First-principles data

[LDA] shandite-type Ni3S2Sn2 (remark: doubtful): average DOS within approximately ±0.4 eV of the Fermi level = 0.475 states/eV per atom
[r²SCAN] Bi2OS2, freestanding sheet: CBM depth below vacuum = 3.22 eV
[HSE06@PBE] (010) monoclinic Al3InN4 surface in #8, 8.0 Å film: computed electronic band gap = 2.82 eV
[LDA (VWN)] trigonal iron thiogallate, freestanding sheet, 1 layer: total magnetic moment per atom = 0.52 μ_B/atom
[SevenNet-l3i5+D3(BJ) (machine-learned potential)] MoTe4Br in P-1, sheet, 1 layer: cleavage energy Ecl = 0.39 J/m²
[GGA-PBE] rhombohedral Ge3Si5 in #160: unit cell dimension a = 3.946 angstrom, unit cell dimension c = 38.59 angstrom
[BLYP] (010) monoclinic Cu2NiPt surface in #8, 4.0 Å film: total magnetic moment per atom = 0.18 μ_B/atom
[r²SCAN] monoclinic Co2Ge4NiPd in #6: average DOS within approximately ±0.4 eV of the Fermi level = 0.360 states/eV per atom
[GGA-PBE] monoclinic LiNaO4Ti2 in #12: density = 3.912 g/cc, nearest-neighbor distance averaged over all atoms = 2.099 angstrom, unit cell dimension a = 10.71 angstrom, lattice parameter b = 2.958 angstrom, unit cell dimension c = 5.140 angstrom, conventional unit-cell parameter β = 98.66 degrees
[HSE] γ-silicon nitride in #227, carbon atom occupying a nitrogen lattice site, 3.12% C: computed largest spacing between adjacent energy levels near the Fermi level = 3.333 eV, computed energy separation between the highest filled and lowest empty states = 0.000 eV, total spin magnetic moment of the cell = 1 μ_B, maximum local spin moment = 0.292 μ_B [lab value: undoped Si3N4 (Fd-3m): band gap 4.85 eV (powder, soft X-ray emission and absorption)]
[LDA] TiVGe2Si2 in C2, (100) surface, 6.2 Å film (remark: doubtful: it includes the strain energy of another functional's geometry): γ_surf = 1.97 J/m²
[PBE+D3(BJ)] (10-10) trigonal Al4Li5 surface in #164, 11.5 Å film: electron work function = 3.40 eV
[PET-OMAD-S+D3(BJ) (machine-learned potential)] tungsten diselenide, freestanding sheet: mean 2D Young's modulus = 123.6 N/m
[GGA-PBEsol] wulfenite (lead molybdate) in #88: εs = 25.8 [lab value: static permittivity 40 (wulfenite, along c, mineral, radio to microwave frequency)]
[GGA-PBE] CdI2-type hafnium diselenide, freestanding sheet, 4 layers: ionization potential (IP) = 5.43 eV
[r2SCAN+D4] monoclinic In4S2SeTe in #6, freestanding sheet, 2 layers (remark: doubtful): ionization potential (IP) = 5.66 eV
[GGA-PBEsol] TiGeSi in Fdd2: average DOS within approximately ±0.2 eV of the Fermi level = 0.373 states/eV per atom
[r²SCAN] monoclinic HfO2 in P21/c, N substituting for O (4-fold site), 12.5% N: total spin magnetic moment of the cell = 1 μ_B
[GGA-PBE] monoclinic Al8GeP7 in #8, close pair (remark: doubtful): E(pair) − E(isolated defects) = -0.714 eV
[GGA-PBEsol] (10-10) trigonal AuCuSn2 surface in #164, 3.7 Å film (remark: doubtful): average DOS within approximately ±0.2 eV of the Fermi level = 0.534 states/eV per atom
[HSE] periclase (magnesium oxide): computed electronic band gap = 6.48 eV [lab value: band gap 7.83 eV (rock salt)]
[LDA] monoclinic Ge4S2SeTe in #6: bulk elastic modulus = 40 GPa
[SevenNet-l3i5 (machine-learned potential)] monoclinic GeNa4O6Si in #8: volume = 13.9 Å3/atom
[r²SCAN] Ag4WO4 in I4/mmm, (001) surface, 9.7 Å film: CBM depth below vacuum = 3.72 eV
[PET-MAD-S 1.6 (machine-learned potential)] rhombohedral As2In5P3 in #160: lowest optical-branch frequency at the BZ center (negative for an imaginary mode) = 34.37 cm^-1
[GGA-PBE] orthorhombic AlInMnO4 in #74, neutral oxygen self-interstitial, 28-atom cell (remark: not the ground state): computed largest spacing between adjacent energy levels near the Fermi level = 0.656 eV, computed energy separation between the highest filled and lowest empty states = 0.656 eV
[GGA-PBE] monoclinic C5GeSi4Sn2 in #6: Sn–neighbour distance averaged over the 4 closest atoms = 2.219 angstrom
[PBE+D3(BJ)] monoclinic HfS2Se2Ti in #6 (remark: doubtful): average DOS within approximately ±0.2 eV of the Fermi level = 0.128 states/eV per atom
[LDA] MnBi2S4 in R-3m: total magnetic moment per atom = 0.71 μ_B/atom
[HSE06@PBE] (010) monoclinic GeO4Sn surface in #14, 4.7 Å film: CBM depth below vacuum = 6.06 eV
[GGA-PBE] (110) antifluorite magnesium silicide surface, 6.7 Å film: computed electronic band gap = 0.00 eV [lab value: bulk Mg2Si (antifluorite, Fm-3m): band gap 0.77 eV (0 K, indirect)]
[GGA-PBE] trigonal CNbTa in #156, neutral tantalum on the niobium site, 27-atom cell: average DOS within approximately ±0.4 eV of the Fermi level = 0.370 states/eV per atom